trigonal KLa3Eu2 [P-3m1]; r2SCAN+rVV10; largest atomic moment 7.40 μB; magnetisation 0.00 T; size of the spin polarisation at Fermi level 0.00 %; lead of parallel spins over the best other order -70 meV per magnetic atom
cubic Co10GeB3 [Fm-3m]; r2SCAN; largest atomic moment 1.65 μB; magnetisation 0.99 T; size of the spin polarisation at Fermi level 73 %; lead of parallel spins over the best other order 54 meV per magnetic atom
Fe2CoGe [F-43m]; r2SCAN; largest atomic moment 2.84 μB; magnetisation 1.49 T; size of the spin polarisation at Fermi level 40 %; lead of parallel spins over the best other order 98 meV per magnetic atom [expt.: saturation moment per atom 1.35 μB (polycrystal, 5 K, SQUID magnetometry at 5 T)]
Hf2Fe3Si [P63/mmc]; PBEsol; largest atomic moment 1.49 μB; magnetisation 0.55 T; size of the spin polarisation at Fermi level 1 %; lead of parallel spins over the best other order 4 meV per magnetic atom
tetragonal Sc7As3Se [P4/nmm]; r2SCAN (remark: the magnetic order is undecided); largest atomic moment 0.34 μB; magnetisation 0.07 T; size of the spin polarisation at Fermi level 22 %; lead of parallel spins over the best other order 0.0 meV per magnetic atom
gamma-Cu2V2O7; r2SCAN+U; largest atomic moment 0.72 μB; magnetisation 0.00 T; lead of parallel spins over the best other order -4 meV per magnetic atom [expt.: Cu2V2O7 (Fdd2): ordered moment 0.84 μB (for Cu, 5 K, neutron powder diffraction)]
triclinic GdAgHg4Cd6Te6Se6 [P1]; r2SCAN+rVV10 (remark: the magnetic order is undecided); largest atomic moment 7.02 μB; magnetisation 0.11 T; lead of parallel spins over the best other order 0.0 meV per magnetic atom
rhombohedral Ni15Zn12Al2As2 [R-3m]; r2SCAN (remark: the magnetic order is undecided); largest atomic moment 0.21 μB; magnetisation 0.05 T; size of the spin polarisation at Fermi level 8 %
tetragonal Li2NiHfO4 [P4_122]; r2SCAN+U; largest atomic moment 1.70 μB; magnetisation 0.00 T; lead of parallel spins over the best other order -3 meV per magnetic atom
Cm3TaO7 [Ama2]; r2SCAN; largest atomic moment 6.43 μB; magnetisation 0.00 T; lead of parallel spins over the best other order -20 meV per magnetic atom
K4RuSb3F24 [Pmmm]; r2SCAN (remark: the magnetic order is undecided); largest atomic moment 1.62 μB; magnetisation 0.07 T; lead of parallel spins over the best other order -1 meV per magnetic atom
Gd12Ga4O23 [Pm]; r2SCAN (remark: the magnetic order is undecided); largest atomic moment 6.87 μB; magnetisation 0.00 T; lead of parallel spins over the best other order -3 meV per magnetic atom
tetragonal Sc5Ti2Al13 [P4/mmm]; r2SCAN (remark: the magnetic order is undecided); largest atomic moment 0.36 μB; magnetisation 0.00 T; size of the spin polarisation at Fermi level 0.00 %; lead of parallel spins over the best other order -1 meV per magnetic atom
full-Heusler Co2TiSn; r2SCAN; largest atomic moment 1.25 μB; magnetisation 0.42 T; size of the spin polarisation at Fermi level 100 %; lead of parallel spins over the best other order 122 meV per magnetic atom [expt.: ordered moment 1.03 μB (for Co, Moment per Co), saturation moment per atom 0.5275 μB]
orthorhombic Cr3B4 [Immm]; r2SCAN; largest atomic moment 1.48 μB; magnetisation 0.00 T; size of the spin polarisation at Fermi level 0.00 %; lead of parallel spins over the best other order -28 meV per magnetic atom
alpha-MnTe [P63/mmc]; r2SCAN; largest atomic moment 4.38 μB; magnetisation 0.00 T; lead of parallel spins over the best other order -151 meV per magnetic atom [expt.: ordered moment 5 μB (NiAs type, for Mn)]